Computed values

Crystal, Space group, System, Theory, Remark, Result, experiment
HfSnCl8, P2, -, GGA-PBE, doubtful, CBM effective mass 3.45 mₑ, -
InNbO4, P2/c, under +1.8% shear between [001] and [010], GGA-PBE, doubtful, harmonic average of the effective mass of holes over crystal directions 2.165 mₑ, -
In2GaP2As, Imm2, -, r²SCAN, -, bulk modulus 71 GPa, -
MgAl2TiO6, R-3, -, GGA-PBEsol, -, formation energy from the elements -3.01 eV/atom, -
Ge2SeTe, -, "two-dimensional crystal, +2% in-plane biaxial strain", r²SCAN, -, harmonic average of the effective mass of holes over crystal directions 0.223 mₑ, -
Pt4Pd2GeSi2, Immm, -1.5% uniaxial strain along [010], GGA-PBEsol, -, DOS within ~0.2 eV of E_F 0.274 states/eV per atom; energy difference ΔE with respect to the unstrained lattice 1.342 meV atom⁻¹; stress along the uniaxial loading direction (positive for tension) -1.791 GPa, -
β-quartz GeO2, -, -, GGA-PBEsol, -, V/N 16.5 Å³ per atom, GeO2 (P42/mnm): volume = 9.21 Å³/atom (diffraction)
NaRb3H4, C2, -, GGA-PBE, doubtful, harmonic average of the effective mass of holes over crystal directions 1.753 mₑ, -
BaCaSn2O6, P4/mmm, -, GGA-PBE, doubtful, harmonic average of the effective mass of holes over crystal directions 1.039 mₑ, -
Y2RuMnO6, Fm-3m, -, PBE+U, -, near-E_F spin polarization -5.31 %; highest spin magnetic moment among all atomic sites 3.378 μ_B, -
LiBaAs, P-6m2, (0001) plane strained biaxially by +1.2%, GGA-PBE, -, theoretical E_gap 0.57 eV, -
CuSbBr4, P2/m, -, vdW-DF2, -, min. optical phonon freq. at Γ (imag. as negative) 32.84 1/cm, -
SrLaGaO4, I4mm, (110) plane strained biaxially by -1.5%, GGA-PBEsol, doubtful, harmonic average of the effective mass of holes over crystal directions 2.159 mₑ, -
HgBe2S2Se, Imm2, -, GGA-PBEsol, -, CBM effective mass 0.47 mₑ, -
Bi2Sb2SeTe5, Cm, -, PET-MAD-S 1.6+D3(BJ) (machine-learned potential), -, min. optical phonon freq. at Γ (imag. as negative) 36.55 1/cm, -
Cu2CdSnO4, P-3m1, P = 8 GPa, PBE+U+D3(BJ), -, magnetic moment per atom 0.00 Bohr magnetons per atom, -
Co2NiCu2, R3m, -, MACE-MPA-0 (machine-learned potential), -, elastic tensor component C44 63.69 GPa, -
Si3GeSn2, Imm2, -, PET-OMAD-S (machine-learned potential), -, V/N 24.7 Å³ per atom, -
Mn5S4Se, R3m, at the lattice parameters of Cd5S4Se, GGA-PBEsol, doubtful: the gap is so narrow that the bands may be inverted, harmonic average of the effective mass of holes over crystal directions 0.244 mₑ, -
CdCu3Sn2O8, Imm2, -, GGA-PBEsol, -, formation energy from the elements -1.10 eV/atom, -
HgZnSnSe2S2, C2, -, GGA-PBEsol, -, V/N 25.2 Å³ per atom, -
Sn3PbSe4, Pm-3m, -, GGA-PBEsol, -, lattice parameter a 5.985 Å; ρ_calc 6.811 g/cc; nearest-neighbor distance averaged over all atoms 2.992 Å, -
TaNbV2O10, Pm, (100) plane strained biaxially by -0.5%, GGA-PBE, doubtful, harmonic average of the effective mass of holes over crystal directions 3.907 mₑ, -
NbMoS2Se2, R3m, -, rev-vdW-DF2, -, DOS within ~0.2 eV of E_F 0.457 states/eV per atom, -
MgHgSe2, R3m, (10-10) plane strained biaxially by +1%, DFT-LDA, -, energy difference ΔE with respect to the unstrained lattice 1.084 meV atom⁻¹; direction-averaged in-plane stress σ_ip (positive for tension) 0.664 GPa, -
Ga2Al2Sb3As, C2, -, GGA-PBE, -, theoretical E_gap 0.31 eV, -
CoSO4, Cmcm, without spin polarization, r²SCAN, -, lattice parameter a 5.138 Å; lattice parameter b 7.734 Å; unit-cell parameter c 6.128 Å; ρ_calc 4.227 g/cc; nearest-neighbor distance averaged over all atoms 1.556 Å, "CoSO4 (Cmcm): a = 5.198 Å (298 K, powder X-ray diffraction, on the paper's own axes); CoSO4 (low-temperature orthorhombic, NiSO4 type, Cmcm): density = 3.87 g/cm³ (powder, 298 K)"
Ta2WMoP4, Pmm2, -0.5% uniaxial strain along [100], PET-OMAD-S (machine-learned potential), -, energy difference ΔE with respect to the unstrained lattice 0.226 meV atom⁻¹; stress along the uniaxial loading direction (positive for tension) -0.989 GPa, -
CsCl-type MnHg, Pm-3m, +3% biaxial strain in the (111) plane, DFT-LDA, -, DOS within ~0.4 eV of E_F 0.650 states/eV per atom; highest spin magnetic moment among all atomic sites 3.399 μ_B; energy difference ΔE with respect to the unstrained lattice 20.73 meV atom⁻¹; direction-averaged in-plane stress σ_ip (positive for tension) 6.722 GPa, "unstrained MnHg (Pm-3m): ordered moment = 3.7 μB (powder, for Mn, neutron diffraction)"
rhombohedral Th2Co17, -, +3% uniaxial strain parallel to [11-20], CHGNet 0.3.0 (machine-learned potential), -, energy difference ΔE with respect to the unstrained lattice 4.227 meV atom⁻¹; stress along the uniaxial loading direction (positive for tension) 3.493 GPa, -
BaLiTeF, P4/nmm, -, DFT-LDA, -, ρ_calc 5.282 g/cc; nearest-neighbor distance averaged over all atoms 2.669 Å; lattice parameter a 4.414 Å; unit-cell parameter c 9.388 Å; mean bond length between the Li site and its 4 nearest neighbours 2.737 Å, -
AlScO3, P3m1, at 4.5 GPa, r²SCAN, -, ρ_calc 3.735 g/cc; nearest-neighbor distance averaged over all atoms 1.874 Å; mean bond length between the Al site and its 8 nearest neighbours 2.433 Å, "AlScO3 (perovskite, Pnma) at ambient pressure: density = 4.28 g/cm³"